Simulation summary

trigonal ordered Ga0.75Al0.25P (space group P3m1) was studied in LDA, where its volume equals 19.8 Å³/atom.
Within PBEsol, tetragonal BeSe (space group P42/mnm) (under uniaxial strain of +1% in the [001] direction) is found to have a volume of 17.9 Å³/atom.
Within HSE06, antiperovskite Ba3SnO (space group Pm-3m) is found to have a lowest optical phonon at the zone centre (negative if imaginary) of 48.06 cm⁻¹.
triclinic ZnAsSe2S (space group P-1) was studied in DD-RSH-CAM, where its theoretical band gap equals 2.10 eV.
Within PBEsol, RaSr2Se3 (space group P-3m1) is found to have a mean electron mass of 0.39 m_e.
MgCuP (space group P4/nmm) was studied in r2SCAN, where its volume equals 15.0 Å³/atom.
Within r2SCAN, In2AlN3 (space group P3m1) (-1% biaxial strain in the (0001) plane) is found to have a lowest optical phonon at the zone centre (negative if imaginary) of 70.47 cm⁻¹, a mean lattice thermal conductivity at 300 K of 60.91 W/(m K), a lattice thermal conductivity across the c axis at 300 K of 68.90 W/(m K), a lattice thermal conductivity along the c axis at 300 K of 44.94 W/(m K) and a mean lattice thermal conductivity at 300 K with a single isotope of each element of 61.38 W/(m K).
orthorhombic Ba2GaSi (space group Amm2) was studied in r2SCAN (remark: doubtful), where its phonon-limited resistivity at 300 K equals 239.0 μΩ cm.
In experiments on unstrained Nb3Sn (Pm-3n), the volume is 18.42 Å³/atom (diffraction). A15 Nb3Sn (space group Pm-3n) (+0.8% uniaxial strain along [001]) was studied in PBEsol, where its volume equals 18.2 Å³/atom.
When HfO2 (phase not stated) is measured, the formation enthalpy is -1118 kJ/mol (298 K). Within PBEsol, cotunnite HfO2 (space group Pnma) is found to have an energy of formation of -3.48 eV/atom.
Within PBEsol, tetragonal MnRh2Al3 (space group P4/mmm) is found to have a volume of 12.9 Å³/atom.
monoclinic Na2AcYS4 (space group P2/m) (under 4.5 GPa pressure) was studied in r2SCAN+SOC, where its volume equals 22.9 Å³/atom.
Within r2SCAN, triclinic ordered Si0.5Ge1.5N2O (space group P1) is found to have a mean electron mass of 0.37 m_e.
Within PBEsol, rhombohedral Ta2Ti3Ni (space group R-3m) is found to have a lowest optical phonon at the zone centre (negative if imaginary) of -86.73 cm⁻¹.
Within r2SCAN+rVV10, tetragonal Ba3NiO4 (space group I4/mmm) is found to have a volume of 17.0 Å³/atom.
trigonal ZrSn2S5Se (space group P3m1) (-0.8% isotropic strain within the (0001) plane) was studied in PET-OMat-S+D3(BJ) (machine-learned potential), where its volume equals 22.6 Å³/atom.
Within r2SCAN, rhombohedral Au8SeF6 (space group R-3) (with the lattice vectors of Au8SF6) (remark: doubtful: two programs disagree under PBEsol) is found to have a mean distance to the nearest neighbour of 2.177 Å and a mean distance from the Se site to its 6 nearest neighbours of 2.446 Å.
In the lab, unstrained InVO4 (Cmcm) shows a volume of 13.53 Å³/atom (diffraction). InVO4 (space group Cmcm) (+0.75% biaxial strain in the (100) plane) was studied in LDA, where its volume equals 13.3 Å³/atom.
Within PBEsol, trigonal InMnGaF6 (space group P312) (under biaxial strain of +3% in the (0001) plane, other dimensions fixed) (remark: without LO-TO splitting) is found to have a top optical phonon of 472 cm-1.
Within HSE06, In2GeSb2Te7 (space group P-3m1) is found to have a theoretical band gap of 0.00 eV.
tetragonal Au5Sn2 (space group P4/mmm) was studied in HSE06, where its theoretical band gap equals 0.00 eV.
Measurements on In0.25Ga0.75N (alloy, wurtzite, P63mc) find a band gap of 2.71 eV (film, spectroscopic ellipsometry). Within PBEsol, orthorhombic ordered In0.25Ga0.75N (space group Pmm2) is found to have a theoretical band gap of 0.87 eV.
Within r2SCAN, tetragonal KCoO2 (space group P4/nmm) (+1% isotropic strain within the (001) plane) (remark: not the ground state; without LO-TO splitting) is found to have a top optical phonon of 781 cm-1.
Within PBEsol, orthorhombic K2Mg3GeP4 (space group C222) is found to have a mean electron mass of 0.40 m_e.